* Hf5BN4 (I4/m): PET-MAD-S 1.6 (machine-learned potential) volume 12.1 Å³/atom
* Co8Ru (I4/mmm): PBEsol volume 10.7 Å³/atom
* beta-CrRbCl3: MACE-MPA-0 (machine-learned potential) (remark: not the ground state) volume 28.6 Å³/atom
* InAgCdMgS4 (Cm): PBEsol volume 23.7 Å³/atom
* D03 Mn3Si: PBEsol (remark: doubtful) volume 10.8 Å³/atom; vs measured: volume = 11.71 Å³/atom (diffraction)
* YPt2Si (Pnma): MACE-MPA-0 (machine-learned potential) volume 17.7 Å³/atom
* AuScY2 (Imm2): PBEsol volume 24.8 Å³/atom
* Mg8SeTe7 (Pmm2): PBEsol volume 32.4 Å³/atom